Within hybrid DFT (HSE06), MnCr2O8 in P-3 (spin spiral with a rotation angle of 120°) is found to have a maximum atom-resolved spin moment of 2.854 μB and a relative total energy (ferromagnetic start = 0) of 6.417 meV per Mn atom. Within DFT (LDA), AlB2-type WB2 in P6/mmm is found to have a DOS within ~0.2 eV of EF of 0.466 states/eV per atom and an average vF of 7.312 10⁵ m/s. rock salt CdS was studied in revM11, where its calculated bandgap equals 5.7 eV. Measurements on CdS (P63mc) find a band gap of 2.4 eV (bulk). KAgHgS2 in P1 was studied in vdW-DF-C09, where its average electron effective mass equals 0.22 m₀. ordered In0.5Al0.5Se in I-42d (at 0.5 GPa) was studied in DFT (r2SCAN), where its average electron effective mass equals 0.34 m₀. Within TASK, YbFCl in P4/nmm (at 3 GPa) is found to have an average electron effective mass of 0.48 m₀. Within DFT (PBEsol), NiAu2 in C2/m is found to have a lattice constant a of 9.361 Å, a length of lattice vector b of 2.828 Å, a c-axis lattice parameter of 7.297 Å, a calculated density of 16.94 g/cm3, an average nearest-neighbour interatomic distance of 2.560 Å and a β (conventional cell) of 113.2 deg. Within DFT (r2SCAN), LaCe2Fe3Ge9 in Fmm2 (ε_biax = +0.5% in the (001) plane) is found to have a DOS within ~0.4 eV of EF of 1.155 states/eV per atom, an E_strained − E_unstrained of 0.612 meV atom⁻¹ and an average in-plane stress (tensile positive) of 0.991 GPa. Fe3N in P-6m2 was studied in DFT (LDA), where its DOS within ~0.2 eV of EF equals 1.342 states/eV per atom, its average vF equals 2.036 10⁵ m/s, its DOS spin polarization near EF equals 35.14 % and its maximum atom-resolved spin moment equals 1.774 μB. When Fe3N (P6322) is measured, the ordered moment is 2.2 μB (powder, for Fe, 4.2 K, time-of-flight neutron diffraction). Cr3S4 in R-3 (at 2 GPa) was studied in PBEsol+DMFT, where its largest long-lived d-shell local moment in the paramagnetic state equals 0.327 μB, its max. d-shell μ_inst equals 1.985 μB and its quasiparticle mass renormalization equals 1.303. Within DFT (r2SCAN), FeGa in Pm-3m (cell parameters taken from AgGa) is found to have a net magnetic moment μ of 1.5 Bohr magnetons per atom. Ca2Y3LuO8 in Cm was studied in DFT (r2SCAN), where its atomic volume equals 14 A^3/atom. AgNa2AsS4 in Pmn21 was studied in DFT (PBEsol), where its atomic volume equals 24 A^3/atom. CoAg2Sn4 in C2/m was studied in PET-OMat-S (machine-learned potential), where its minimum optical phonon frequency ω_min at the Γ point (imaginary modes negative) equals 51.20 1/cm. Within LC-ωPBE, BeCd3Te4 in I-42m is found to have a calculated smallest direct gap of 6.373 eV. Within PET-OMat-S (machine-learned potential), Co2Ga2Sn in P-3m1 is found to have an atomic volume of 15 A^3/atom. UAl2 in Fd-3m was studied in PBEsol+SOC, where its DOS within ~0.2 eV of EF equals 1.829 states/eV per atom, its maximum atom-resolved spin moment equals 1.697 μB and its largest absolute orbital contribution to an atom's magnetic moment equals 1.549 μB. Ni2Al in I4/mmm was studied in DFT (LDA), where its calculated bandgap equals 0.0 eV. Within MACE-MPA-0 (machine-learned potential), BaSnBi2 in Cmcm (ε_biax = +1% in the (100) plane) is found to have an E_strained − E_unstrained of 0.583 meV atom⁻¹ and an average in-plane stress (tensile positive) of 0.264 GPa. Within DFT (r2SCAN), Cu2ZnCl4 in I-42m is found to have a formation energy per atom of -0.9 eV/atom. Within hybrid DFT (HSE06), BSb in P42/mnm is found to have an atomic volume of 19 A^3/atom. CSe2 in Pa-3 was studied in r²SCAN+rVV10, where its lattice constant a equals 7.062 Å, its calculated density equals 3.205 g/cm3, its average nearest-neighbour interatomic distance equals 1.692 Å, its minimum first-shell coordination distance d_min of C equals 1.692 Å and its longest C bond length in the first coordination shell equals 1.692 Å. Within DFT (r2SCAN), TaPd4Au3 in I4/mmm is found to have an atomic volume of 16 A^3/atom. Ca5PdAg4 in P4/mmm (+1% uniaxial deformation along [100]) was studied in hybrid DFT (HSE06), where its calculated bandgap equals 0.0 eV. Within r²SCAN+D3(BJ), C17H15NO4 in P1 (ε_biax = +1% in the (001) plane) is found to have an average in-plane stress (tensile positive) of 0.107 GPa. HfTi3CN2 in P1 was studied in DFT (r2SCAN), where its DOS within ~0.4 eV of EF equals 0.338 states/eV per atom. MgGe2 in I4/mmm was studied in DFT (LDA), where its DOS within ~0.2 eV of EF equals 0.429 states/eV per atom, its average vF equals 11.43 10⁵ m/s, its G_VRH equals 12.60 GPa, its Young's modulus E in the Hill approximation equals 35.28 GPa, its total-energy difference E − E_R-3m equals 91.76 meV atom⁻¹ and its VRH Poisson's ratio equals 0.400. Within DFT (LDA), KOsAlH6 in P312 is found to have an average electron effective mass of 0.88 m₀. Within rVV10, In3Te4 in R-3m (+3% uniaxial deformation along [0001]) is found to have an atomic volume of 33 A^3/atom. Within DFT (r2SCAN), LuScSi in I4/mmm (ε_biax = -3% in the (001) plane) is found to have a strain component in the direction normal to (001) of 1.235 %. Sc2BiSb in P63/mmc was studied in DFT (PBEsol), where its calculated bandgap equals 0.0 eV. Within optPBE-vdW, TaZr4W5 in P4/mmm (on the lattice of TaNb4W5) is found to have a DOS within ~0.2 eV of EF of 1.325 states/eV per atom.